Q: What does PBE give for a neutral S-on-Se antisite in Cd3SSeTe in Imm2 (30-atom cell, μ_i = μ_i(pure element))?
A: The formation energy is 0.03 eV.

Task: estimate the PBE result for the (110) rock salt NaCl surface in Fm-3m (4.0 Å thin film).
Answer: theoretical energy band gap 4.50 eV
As measured, bulk NaCl (NaCl structure, Fm-3m) has a band gap of 8.6 eV.

Q: What does PBE+U give for a substitutional Sn impurity at the Mg site (site 3 of 3) in MgZnO2 in Pm (on 1 of 6 sublattice sites)?
A: The theoretical largest gap near E_F is 0.694 eV and the theoretical HOMO-LUMO gap is 0.694 eV.
In the lab, MgZnO2 (alloy, P63mc) shows a band gap of 4.5 eV (film).

Q: What does PBE give for a neutral Na monovacancy (next to 1 Bi, 7 Na and 3 Sb) in Na6SbBi in P-6m2 (simulation box of 24 atoms) (remark: doubtful)?
A: The total spin moment m_s of the cell is 0.000 Bohr magnetons and the maximum local spin moment is 0.000 Bohr magnetons.

Q: What does PBEsol give for the (11-20) surface of RuIr in P-6m2 (5.4 Å film)?
A: The γ_surf is 3.74 J/m².

Q: What does PBEsol give for CdHgTe2 in R3m (remark: doubtful: it includes the strain energy of another functional's geometry)?
A: The ΔH_f is -0.27 eV per atom.

Q: What does r2SCAN give for the (11-20) surface of GaAlAsSb in P3m1 (8.3 Å film)?
A: The ionisation energy is 5.24 eV.

Q: What does SevenNet-0 (machine-learned potential) give for Ga2Al2AsP3 in Fmm2?
A: The volume is 21.5 Å^3/atom.

Task: estimate the rev-vdW-DF2 result for an ultrathin sheet of PbBrI in R3m (layer number N = 1) (remark: doubtful).
Answer: ionisation energy 6.73 eV

Task: estimate the r2SCAN result for TiTa2Al9 in C2/m.
Answer: Ta–neighbour distance averaged over the 12 closest atoms 2.816 Å

Task: estimate the PBEsol result for the (101) LaRu2P2 surface in I4/mmm (3.8 Å thin film).
Answer: γ_surf 1.82 J/m²

Q: What does PBEsol+D3(BJ) give for an ultrathin sheet of BiSbTe3 in P2/m (layer number N = 1) (remark: doubtful)?
A: The directional harmonic mean hole mass ⟨1/m_h*⟩⁻¹ is 0.262 mₑ.

Q: What does PBE0@PBE give for an ultrathin sheet of α-MoO3 (layer number N = 1)?
A: The theoretical energy band gap is 4.10 eV.
Measurements on bulk MoO3 (orthorhombic layered, Pnma) find a band gap of 3.0 eV.

Q: What does MS2 give for the (10-10) surface of Ag2F in P-3m1 (12.5 Å film)?
A: The work function is 4.88 eV.

Task: estimate the r2SCAN+D3(BJ) result for a neutral interstitial H atom in trigonal Se in P3_121 (27-atom cell, μ_i = μ_i(pure element)).
Answer: formation energy 1.08 eV

Task: estimate the PBE+D3 result for a substitutional Br impurity at the Te site (3-fold site) in a sheet of Sb2Te3 (on 1 of 21 sublattice sites) (remark: doubtful).
Answer: work function 4.19 eV